Computed values

Task: estimate the r2SCAN meta-GGA result for Sc₃ZrSe₄ (space group Pm3̄m, No. 221).
Answer: V/N 20 Å³ per atom

Task: estimate the r2SCAN+rVV10 result for beta-Hg(IO₃)₂.
Answer: V/N 15 Å³ per atom
Experimentally, it has a volume of 15.78 Å³/atom (diffraction).

Task: estimate the GGA-PBEsol result for CaZn2Si4As6 (space group P312).
Answer: V/N 21 Å³ per atom

Task: estimate the r2SCAN meta-GGA result for Cu₂BeSiO₄ (space group Pc, No. 7).
Answer: V/N 10 Å³ per atom

Q: What does vdW-DF-cx give for W2Os2N (space group R-3m)?
A: The V/N is 13 Å³ per atom.

Q: What does r2SCAN meta-GGA give for InGaAl₅Sb₆As (space group P1, No. 1)?
A: The V/N is 29 Å³ per atom.

Task: estimate the r2SCAN meta-GGA result for NiAs-type PtSb.
Answer: V/N 21 Å³ per atom
In experiments on it, the volume is 20.10 Å³/atom (diffraction).

Task: estimate the r2SCAN+rVV10 result for Ga₄Sb₃Se₄ (space group P312, No. 149).
Answer: V/N 29 Å³ per atom

Task: estimate the r2SCAN meta-GGA result for Au₈Si₃ (space group Ibam, No. 72).
Answer: V/N 18 Å³ per atom

Task: estimate the r2SCAN+U result for Cs2Cu2W3O12 (space group P212121).
Answer: V/N 17 Å³ per atom

Q: What does DFT-LDA give for ErHg₂In (space group Fm3̄m, No. 225)?
A: The V/N is 22 Å³ per atom.

Q: What does r2SCAN meta-GGA give for Ni₅Ag₇Zn₂Al₂Ge₂ (space group P4/mmm, No. 123)?
A: The V/N is 14 Å³ per atom.

Q: What does r2SCAN meta-GGA give for Zn3Ga4N6 (space group Pnnm)?
A: The V/N is 12 Å³ per atom.

Q: What does r2SCAN+U give for CsCrTiV₂O₈ (space group Cm, No. 8)?
A: The V/N is 12 Å³ per atom.

Q: What does r2SCAN+rVV10 give for NbNOF₆ (space group R3, No. 146)?
A: The V/N is 13 Å³ per atom.

Q: What does vdW-DF3-opt2 give for Ti₂Nb₂C₃Cl₂ (space group P3̄m1, No. 164)?
A: The V/N is 13 Å³ per atom.

Task: estimate the r2SCAN+rVV10 result for NaBaP (space group P-62m).
Answer: V/N 28 Å³ per atom
Experiment gives NaBaP (P-62m) a volume of 28.37 Å³/atom (diffraction).

Q: What does HSE06+D3 give for MgTeO₃ (space group R3̄, No. 148)?
A: The V/N is 14 Å³ per atom.

Q: What does r2SCAN+rVV10 give for Li2GeSe3 (space group Amm2)?
A: The V/N is 22 Å³ per atom.

Task: estimate the r2SCAN meta-GGA result for K₂TaSbO₆ (space group R3, No. 146).
Answer: V/N 15 Å³ per atom

Q: What does r2SCAN+rVV10 give for ScIrSb (space group F4̄3m, No. 216)?
A: The V/N is 21 Å³ per atom.

Task: estimate the r2SCAN meta-GGA result for Ba₂Ti₂Fe₂As₄O (space group I4/mmm, No. 139).
Answer: V/N 21 Å³ per atom
In experiments on Ba2Ti2Fe2As4O (I4/mmm), the volume is 20.16 Å³/atom (298 K, diffraction).

Q: What does r2SCAN+U give for Fe₁₇O₂₅ (space group C2/m, No. 12)?
A: The V/N is 12 Å³ per atom.

Q: What does r2SCAN meta-GGA give for Na₂InIrS₄ (space group P2/c, No. 13)?
A: The V/N is 19 Å³ per atom.

Q: What does r2SCAN meta-GGA give for Rb₂TaNbO₆ (space group I4mm, No. 107)?
A: The V/N is 14 Å³ per atom.

Task: estimate the r2SCAN meta-GGA result for C15 LaMg₂.
Answer: V/N 28 Å³ per atom
In experiments on it, the volume is 28.14 Å³/atom (diffraction).

Task: estimate the rev-vdW-DF2 result for TlPb₂BiAsF₅ (space group R3m, No. 160) (spin-restricted).
Answer: V/N 22 Å³ per atom

Q: What does HSE06+D3 give for InGaSe2 (space group P-6m2)?
A: The V/N is 26 Å³ per atom.

Q: What does r2SCAN meta-GGA give for Sr₄Al₇Si₁₆ (space group P4̄3n, No. 218)?
A: The V/N is 22 Å³ per atom.

Task: estimate the GGA-PBEsol result for TcIrSi₃ (space group Pbcn, No. 60).
Answer: V/N 14 Å³ per atom

Task: estimate the r2SCANh result for bixbyite In₂O₃ (space group Ia3̄, No. 206).
Answer: V/N 13 Å³ per atom
In experiments on it, the volume is 12.94 Å³/atom (diffraction).

Q: What does r2SCAN+U give for SrLa₂MoO₆ (space group P2₁/c, No. 14)?
A: The V/N is 15 Å³ per atom.